## ZrCaS3 in #62, (010)-oriented surface, film thickness 5.5 Å
HSE06@PBE results
electron affinity χ: 3.8 eV

## NbS2Cl2 in #12
PBE+D3(BJ) results
lattice constant a: 6.212 angstrom
unit-cell parameter b: 11.07 angstrom
c lattice constant: 6.609 angstrom
experiment: a = 6.278, b = 11.091, c = 6.693 Å (crystal structure determination, on the paper's own axes)

## ordered SnS0.4Se0.6 in #166, (11-20)-oriented surface, film thickness 6.3 Å
GGA-PBE results
average distance from each atom to its closest neighbor: 2.696 angstrom
slab thickness between the outermost nuclei: 4.932 angstrom
shortest nearest-neighbor distance: 2.582 angstrom

## α-quartz GeO2 in #152, (0001)-oriented surface, film thickness 5.7 Å
GGA-PBEsol results
surface energy γ: 1.7 J/m²

## face-centered cubic Ru
PET-OMAD-S (machine-learned potential) results
atomic volume: 13 Å^3/atom
experiment: Ru (P63/mmc): volume = 13.57 Å³/atom (diffraction)

## NiAu in R-3m, neutral Ni vacancy, 32-atom cell
GGA-PBE results
remark: doubtful
DOS within ~0.4 eV of E_F: 1.126 states/eV per atom
spin polarisation near the Fermi level: -53.63 %
net spin magnetisation per cell: 6.721 Bohr magnetons

## Zr2CN in #166, (11-20)-oriented surface, film thickness 8.2 Å
optB88-vdW results
vacuum work function: 3.4 eV

## W2C in #60
RPBE results
DOS within ~0.4 eV of E_F: 0.472 states/eV per atom

## Al2GaP3 in #44, (010)-oriented surface, film thickness 17.5 Å
GGA-PBE results
IP: 5.5 eV

## HfS2, two-dimensional crystal
GGA-PBEsol results
electron affinity χ: 5.3 eV

## CuMgO3 in #148, (0001)-oriented surface, film thickness 9.1 Å
r²SCAN results
average distance from each atom to its closest neighbor: 1.900 angstrom
slab thickness between the outermost nuclei: 6.826 angstrom
shortest nearest-neighbor distance: 1.826 angstrom

## ordered CaSe0.5S0.5 in #123
r²SCAN results
calculated VBM–CBM gap: 2.7 eV